First-principles data

compound & symmetry & system & functional & remark & result & experiment \\
\hline
BiSbSe2Te & R3m, no. 160 & - & r²SCAN+D3(BJ) & - & cell volume per atom 29.8 Å³/atom & - \\
MoRu & P-6m2, no. 187 & - & r2SCAN meta-GGA & - & DOS near E_F (about ±0.2 eV) 0.850 states/eV per atom; ⟨v_F⟩ 5.280 10⁵ m/s & - \\
MgAg3 & I4/mmm, no. 139 & - & DFT-LDA & - & density 8.856 g/cm^3; mean nearest-neighbour distance 2.845 Å; a-axis lattice constant 4.030 Å; c-axis length 8.034 Å; average distance from the Mg site to its 12 nearest neighbors 2.847 Å & - \\
CoRu & Pm-3m & - & PET-OMat-S (machine-learned potential) & doubtful: the cell is unstable against strain in DFT & elastic tensor component C11 175.2 GPa; elastic tensor component C12 239.6 GPa; elastic tensor component C44 148.2 GPa & - \\
ordered Cd2In0.5Ga0.5O3 & P2/m, no. 10 & - & MACE-MPA-0 (machine-learned potential) & without LO-TO splitting & ω_max(Γ) 420 cm^-1 & - \\
HfO2 & P3121, no. 152 & - & DFT (PBEsol) & - & energy relative to the rutile phase 347.7 meV atom⁻¹ & - \\
YPd2Si2 & I4/mmm, no. 139 & - & DFT (PBEsol) & - & density 7.151 g/cm^3; mean nearest-neighbour distance 2.525 Å; a-axis lattice constant 4.094 Å; c-axis length 9.916 Å; average distance from the Pd site to its 4 nearest neighbors 2.436 Å & a = 4.128, c = 9.857 Å (powder, X-ray diffraction) \\
ordered In0.75Ga0.25Te & P3m1, no. 156 & (0001) biaxial strain, ε = -3% & PET-OMAD-S+D3(BJ) (machine-learned potential) & - & cell volume per atom 30.1 Å³/atom & - \\